Compound; Symmetry; Case; Theory; Remark; Result; lab value
rock-salt TiC; -; -; optB86b-vdW; -; "D(E_F) 0.153 states/eV per atom; average Fermi velocity 5.623 10⁵ m/s"; -
trigonal YAl2Si2; #164; -; DFT-r2SCAN; -; D(E_F) 0.301 states/eV per atom; -
monoclinic Pb3Ge5; #8; on the lattice of Sn3Ge5; RPBE; -; D(E_F) 0.165 states/eV per atom; -
Pt; Fm-3m; -; rVV10; -; "D(E_F) 2.217 states/eV per atom; average Fermi velocity 3.633 10⁵ m/s; G_VRH 48.32 GPa; VRH Young's modulus 135.3 GPa; elastic stiffness constant C11 276.4 GPa; elastic stiffness constant C12 200.9 GPa"; shear modulus = 60.9 GPa (fcc, 298 K, annealed), Young's modulus = 170 GPa (fcc, 293 K), C11 = 347 GPa (fcc), C12 = 245.8 GPa (single crystal, 300 K, inelastic X-ray scattering)
rock-salt InN; #225; +2.25% shear strain between [110] and [001]; WC; -; D(E_F) 0.005 states/eV per atom; -
monoclinic ordered NiGe0.5Si0.5; #11; at 6 GPa; RPBE; -; D(E_F) 0.250 states/eV per atom; -
WTaGeSi3; P4mm; +2.25% shear strain between [100] and [001]; DFT-PBE; -; D(E_F) 0.222 states/eV per atom; -
orthorhombic Rb2VPAs; #71; -; WC; -; "D(E_F) 0.418 states/eV per atom; spin polarization P close to the Fermi level 25.69 %; maximum site-projected spin moment 1.640 μB"; -
orthorhombic ordered W0.5Mo0.5; #65; -1% biaxial strain in the (100) plane; vdW-DF-cx; -; "D(E_F) 0.535 states/eV per atom; average Fermi velocity 8.231 10⁵ m/s"; -
WC-type MoP; -; -; PBE+rVV10L; -; "D(E_F) 0.392 states/eV per atom; average Fermi velocity 6.170 10⁵ m/s"; -
cubic IrNiSi; #216; -; DFT-PBE; -; "D(E_F) 0.825 states/eV per atom; average Fermi velocity 3.666 10⁵ m/s"; -
Al2PSb; R-3m; -; DFT-PBEsol; -; D(E_F) 0.359 states/eV per atom; -
trigonal YCd2Si2; #164; -; DFT-PBE; -; D(E_F) 0.350 states/eV per atom; -
rock-salt ZrN; Fm-3m; -; PW91; -; "D(E_F) 0.338 states/eV per atom; average Fermi velocity 10.23 10⁵ m/s"; -
FeB-type MnB; -; -; DFT-PBEsol; -; "D(E_F) 0.595 states/eV per atom; spin polarization P close to the Fermi level 34.54 %; maximum site-projected spin moment 1.693 μB"; -
Rb2CoSe2; Ibam; on the lattice of Cs2CoSe2; DFT-PBEsol; -; "D(E_F) 0.934 states/eV per atom; spin polarization P close to the Fermi level -100 %; maximum site-projected spin moment 2.149 μB"; -
tetragonal Hf5CN4; #87; -; DFT-PBE; -; D(E_F) 0.248 states/eV per atom; -
tetragonal KLaRuO4; #107; -; DFT-PBEsol; -; D(E_F) 0.548 states/eV per atom; -
B2 NiMn; -; at 4 GPa; DFT-PBEsol; -; "D(E_F) 0.791 states/eV per atom; average Fermi velocity 3.542 10⁵ m/s; spin polarization P close to the Fermi level -69.50 %; maximum site-projected spin moment 3.391 μB"; -
tetragonal BaSnO2S; #123; -; DFT-PBEsol; -; D(E_F) 0.130 states/eV per atom; -
tetragonal Ag4AuNiSn2; #115; -; DFT-PBEsol; doubtful; D(E_F) 0.360 states/eV per atom; -
monoclinic PtCo3GeSi3; #6; -; DFT-r2SCAN; -; D(E_F) 0.261 states/eV per atom; -
tetragonal TaIrAl2; #119; +2.4% uniaxial strain along [110], other dimensions held; revTPSS; -; "D(E_F) 0.566 states/eV per atom; average Fermi velocity 3.457 10⁵ m/s"; -
tetragonal LaCo2As2; #139; -; DFT (LDA); -; "D(E_F) 0.552 states/eV per atom; spin polarization P close to the Fermi level -1.95 %; maximum site-projected spin moment 0.783 μB"; -